Calculated properties

r²SCAN predicts that In₃Te₂S [I4/mmm, #139] (at 3 GPa) has a relative change in volume ΔV/V0 of -5.306 %. HSE06 predicts that potassium chlorostannate (K₂SnCl₆) [Fm3̄m, #225] (at 1 GPa) has a theoretical electronic band gap of 3.65 eV. r²SCAN gives SrGeS₃ [R32, #155] a heat of formation of -0.90 eV per atom. PET-OMAD-S (machine-learned potential) predicts that half-Heusler PtScSb [F4̄3m, #216] has a volume of 21.0 A^3/atom. rev-vdW-DF2 predicts that Ni₂GeSi [Cm, #8] has a D(E) averaged from about 0.4 eV below to about 0.4 eV above EF of 0.278 states/eV per atom. PET-MAD-S 1.6 (machine-learned potential) predicts that Pb₂SbI [P4/mmm, #123] (remark: without LO-TO splitting) has a highest Γ-point phonon frequency of 101 cm-1. PBEsol gives ZnMgO₂ [Pmc2₁, #26] (+2% uniaxial strain along [100], other dimensions held) a mean distance to the closest neighbouring atom of 1.982 Å, a min. O–1NN distance of 1.978 Å and a longest O bond length in the first coordination shell of 1.997 Å. r²SCAN gives B4 magnesium monoxide a volume of 11.7 A^3/atom. Measurements on MgO (Fm-3m) find a volume of 9.34 Å³/atom (296 K, diffraction). LDA gives ilmenite-type sodium metaniobate a theoretical direct band gap of 3.903 eV. When NaNbO3 (Pbcm) is measured, the smallest direct gap is 4.45 eV (295 K, spectroscopic ellipsometry). WC predicts that Ga₄ScYN₆ [Cm, #8] (+1.6% biaxial strain in the (100) plane) has a theoretical direct band gap of 2.622 eV. PBEsol predicts that Zn4SSe3 [Cm] (Cm order with 46% unlike pairs) (remark: doubtful: it relaxed to a cell whose proportions differ from the given one's by over 8%) has an energy measured from that of the Cm ordering with an unlike-pair fraction of 42% of -0.721 meV per atom. PBE predicts that Sr2RuO2S2 [Imm2] (+1.5% uniaxial strain along [001]) has a lattice parameter a of 3.867 Å, a cell parameter along the b axis of 4.594 Å, a c of 14.73 Å, a density of 4.725 g cm⁻³, a mean distance to the closest neighbouring atom of 2.331 Å and a min. O–1NN distance of 1.934 Å.